When Ag2HgSiO4 in Pc is calculated with LDA (remark: doubtful: it includes the strain energy of another functional's geometry), the E_f is -1.34 eV atom⁻¹.
When the Cr-Ag-Ga compound Cr5AgGa3 in P63/mcm is calculated with GGA-PBE, the atomic volume is 14.3 A^3/atom.
Experimentally, unstrained Al2O3 (R-3c) has a volume of 8.50 Å³/atom (diffraction). When the aluminum oxide Al2O3 in R3m (uniaxial [0001] strain of +2.4%) is calculated with PET-MAD-S 1.6+D3(BJ) (machine-learned potential), the atomic volume is 9.1 A^3/atom.
When a nanosheet of tungsten molybdenum sulfide WMoS4 (uniaxial strain εyy = +1.5%, y in-plane and ⊥ shortest lattice vector) is calculated with GFN1-xTB (tight binding), the E(ε) − E(0) is 1.935 meV per atom and the uniaxial stress as force per unit width (positive for tension) is 1.340 N/m.
When In4SeS3 in P3m1 is calculated with PBE+D3(BJ), the atomic volume is 27.1 A^3/atom.
We ran GFN1-xTB (tight binding) on the gallium aluminum phosphide Ga3AlP4 in P3m1 (remark: without LO-TO splitting) and found that its ω_max(Γ) is 382 1/cm.
In the lab, Cu3N (cubic anti-ReO3, Pm-3m) shows a highest zone-centre phonon of 629.1 cm⁻¹ (film, FTIR reflectivity and transmissivity). We ran PET-MAD-S 1.6 (machine-learned potential) on anti-ReO3 Cu3N (uniaxial [001] strain of -3.6%) (remark: without LO-TO splitting) and found that its ω_max(Γ) is 834 1/cm.
We ran MACE-MPA-0 (machine-learned potential) on AgCuAl2 in P4/mmm (remark: without LO-TO splitting) and found that its ω_max(Γ) is 230 1/cm.
We ran GGA-PBEsol on Ti2CrFe in P4/mmm (on the lattice of V2CrFe) and found that its mean nearest-neighbour (NN) spacing is 2.462 Å and its ⟨dNN⟩ (Ti site, 8-fold coordination) is 2.468 Å.
When Sn3GeO4 in Cm (at a pressure of 1 GPa) is calculated with rVV10, the unit cell dimension a is 5.062 Å, the lattice parameter b is 4.667 Å, the cell length c is 11.68 Å, the density is 5.933 g/cm^3, the mean nearest-neighbour (NN) spacing is 2.099 Å and the minimum first-shell distance around Ge is 1.962 Å.
We ran MACE-MPA-0+D3(BJ) (machine-learned potential) on Ga4InP3As2 in R3m (under biaxial strain of +2% in the (10-10) plane, other dimensions fixed) and found that its E(ε) − E(0) is 9.752 meV per atom and its mean in-plane stress σ∥ (positive = tensile) is 3.338 GPa.
We ran GGA-PBE on Al8PAs7 in Pm and found that its E_f is -0.50 eV atom⁻¹.
We ran LDA on the cadmium manganese sulfide Cd4MnS5 in R3m (under biaxial strain of -3% in the (0001) plane, other dimensions fixed) and found that its magnetic moment per atom is 0.49 μB per atom.
We ran SevenNet-0 (machine-learned potential) on MgZnSe2 in P4/mmm and found that its elastic stiffness coefficient c44 is 35.58 GPa, its isotropic Poisson ratio (VRH) is 0.296, its polycrystalline P-wave velocity is 4.659 km s⁻¹, its isotropic aggregate VS is 2.509 km s⁻¹ and its Debye temperature from elastic constants is 305.7 K.
When L12 Ni3Pt in Pm-3m (at a pressure of 4 GPa) is calculated with GGA-PBE, the atomic volume is 12.0 A^3/atom.
We ran GGA-PBE on Ruddlesden-Popper Sr2HfO4 in I4/mmm (-2% uniaxial strain along [100]) and found that its computed minimum direct energy gap is 3.932 eV.